* Na2FeSnSe4 [I-4]: GGA-PBEsol (remark: not the ground state) net magnetization 0.00 Bohr magnetons per atom
* ScSiSe3 [P-31m], in the ScSiTe3 lattice: SCAN+rVV10 calculated band gap 1.64 eV
* Ca3RuO6 [C2/m]: r²SCAN avg. 1NN shell distance (Ca site) 2.342 angstrom
* ScAgTe2 [P3m1]: GGA-PBEsol E_f -0.73 eV/atom
* PdSeBr [C2/m], in the PdSBr lattice: vdW-DF-cx electron effective mass m* 0.39 m₀
* W3S2Se2Te2 [P3m1], P3m1 ordering, 4% unlike pairs: r2SCAN+D3(BJ) ρ 8.726 g/cm³, ⟨d_NN⟩ 2.540 angstrom, lattice parameter along the a axis 3.325 angstrom, unit-cell parameter c 40.89 angstrom
* Au7Ni2 [P-31m], -1.5% strain along the [1-100] axis, no transverse cell relaxation: HSEsol+SOC DOS within ~0.2 eV of E_F 0.383 states/eV per atom
* TaPd2Au [I4/mmm]: HSE DOS within ~0.2 eV of E_F 0.511 states/eV per atom, mean carrier speed at the Fermi energy 4.009 10⁵ m/s, Hill shear modulus 76.93 GPa, Young's modulus E in the Hill approximation 206.9 GPa, elastic modulus C11 278.4 GPa, elastic modulus C12 215.4 GPa
* Zr6FeCd5 [Immm]: r²SCAN (remark: doubtful: it includes the strain energy of another functional's geometry) E_f -0.06 eV/atom
* Ta2O5 [C2/m], under an applied pressure of 6 GPa: TM atomic volume 13.2 A^3/atom [observed: Ta2O5 (Pmmm) at ambient pressure: volume 12.73 Å³/atom (diffraction)]
* Li14MnCuO9 [P3], (0001) plane strained biaxially by +1%: r²SCAN average in-plane stress (tensile positive) 1.552 GPa
* BaCaCu4O6 [P21/m]: r2SCAN+rVV10 E_f -1.51 eV/atom
* NiIrCu6 [P4/mmm], (001) plane strained biaxially by +2%: LAK calculated band gap 0.00 eV
* CrAu3 [Pm-3m], spins up-up-down: GGA-PBEsol ⟨d_NN⟩ 2.858 angstrom
* Ba2Al2P2O [I4/mmm]: MACE-MPA-0 (machine-learned potential) atomic volume 25.7 A^3/atom
* 1T-TiS2, +2% strain along the [0001] axis, no transverse cell relaxation: HSE06+D3(BJ) calculated smallest direct gap 1.155 eV
* Rb2AgAuH6 [I4/mmm]: LDA calculated smallest direct gap 1.637 eV
* Ba2RhAu [R3m]: SCAN (remark: doubtful: it includes the strain energy of another functional's geometry) E_f -0.49 eV/atom
* Mn3Ga4 [Immm]: mBEEF (remark: doubtful: it includes the strain energy of another functional's geometry) E_f -0.06 eV/atom
* Co6RhNi [Pmm2]: MACE-MPA-0 (machine-learned potential) Hill shear modulus 94.10 GPa, Young's modulus E in the Hill approximation 244.9 GPa, Poisson's ratio from the Hill-averaged bulk and shear moduli 0.301, polycrystalline longitudinal sound velocity 5.952 km s⁻¹, transverse wave speed c_T in a polycrystalline solid 3.173 km s⁻¹, Debye characteristic temperature from elastic data 468.4 K
* CrRh12Zn3 [P4/mmm]: GGA-PBEsol lowest optical-branch frequency at the BZ center (negative for an imaginary mode) 66.04 1/cm
* willemite-II Si3N4 [I-43d], +1.5% biaxial strain in the (001) plane: GGA-PBEsol electron effective mass m* 0.57 m₀ [observed: Si3N4 (amorphous): electron mass 0.5 m_e (film, approximate value)]
* Cu3AgTiTe4 [I222], (001) plane strained biaxially by -0.8%: GGA-PBEsol (remark: doubtful) hole effective mass (harmonic mean over directions) 0.973 m₀
* ordered Ta0.5Nb0.5As [Imm2], (001) plane strained biaxially by +2.4%, remaining dimensions unchanged: r²SCAN (remark: without LO-TO splitting) highest optical phonon frequency at Γ 246 1/cm
* KTlI2 [R-3m], under an applied pressure of 6 GPa: HSE (remark: doubtful) electron effective mass m* 0.63 m₀
* rock-salt HgTe [Fm-3m], under an applied pressure of 1 GPa: r²SCAN DOS within ~0.2 eV of E_F 0.570 states/eV per atom, mean carrier speed at the Fermi energy 7.953 10⁵ m/s
* RbMgIrCl6 [P312]: r²SCAN (remark: doubtful) electron effective mass m* 5.59 m₀
* TiRu4Al3 [Cmmm]: r²SCAN ρ 8.153 g/cm³, ⟨d_NN⟩ 2.591 angstrom, lattice parameter along the a axis 6.010 angstrom, lattice parameter b 12.02 angstrom, unit-cell parameter c 6.013 angstrom
* La2CoPtGa4Al8 [I4/mmm]: PET-OMat-S (machine-learned potential) atomic volume 18.8 A^3/atom
* MgLa3O [Pm-3m]: MACE-MPA-0 (machine-learned potential) E_f -1.24 eV/atom
* C18H12N4 [P-1]: rVV10 (remark: doubtful) electron effective mass m* 1.36 m₀
* ScCoF6 [R-3], in the TlCoF6 lattice: GGA-PBEsol calculated band gap 0.00 eV